When NbPtSi (space group No. 216) is calculated with MACE-MPA-0 (machine-learned potential), the longitudinal wave velocity of the polycrystalline aggregate is 4.622 km/s, the transverse elastic wave velocity in the polycrystal is 1.391 km/s and the θD^el is 180.6 K.
When HgAl2Se4 (space group No. 227) is calculated with PET-OMAD-S (machine-learned potential), the longitudinal wave velocity of the polycrystalline aggregate is 4.279 km/s, the transverse elastic wave velocity in the polycrystal is 2.253 km/s and the θD^el is 264.8 K.
When cubic cesium lead trifluoride (space group No. 221) is calculated with PET-MAD-S 1.6 (machine-learned potential), the longitudinal wave velocity of the polycrystalline aggregate is 3.347 km/s, the transverse elastic wave velocity in the polycrystal is 1.691 km/s and the θD^el is 199.8 K.
We ran PBEsol on NaCsGeBr6 (space group No. 216) and found that its longitudinal wave velocity of the polycrystalline aggregate is 2.375 km/s.
When rock-salt tin arsenide is calculated with PET-OMAD-S (machine-learned potential), the longitudinal wave velocity of the polycrystalline aggregate is 3.962 km/s, the transverse elastic wave velocity in the polycrystal is 2.062 km/s and the θD^el is 240.6 K. When SnAs (Fm-3m) is measured, the Debye temperature is 204 K (single crystal, calorimetric, T^3 term of low-temperature specific heat).
We ran rev-vdW-DF2 on rock-salt ScN (space group Fm-3m) and found that its longitudinal wave velocity of the polycrystalline aggregate is 9.877 km/s, its transverse elastic wave velocity in the polycrystal is 6.118 km/s and its θD^el is 893.4 K. Experiment gives it a Debye temperature of 721 K.
When CuAu-I ordered InGaAs2 is calculated with LDA (remark: doubtful: the k-mesh, or the interpolation on it, may be too coarse), the longitudinal wave velocity of the polycrystalline aggregate is 4.402 km/s, the transverse elastic wave velocity in the polycrystal is 2.386 km/s and the θD^el is 272.1 K.
We ran PET-OMAD-S (machine-learned potential) on rock-salt hafnium monocarbide (space group No. 225) and found that its longitudinal wave velocity of the polycrystalline aggregate is 5.841 km/s, its transverse elastic wave velocity in the polycrystal is 3.520 km/s and its θD^el is 502.7 K. In experiments on HfC (Fm-3m), the Debye temperature is 553 K (from elastic constants, per gram-atom of alloy).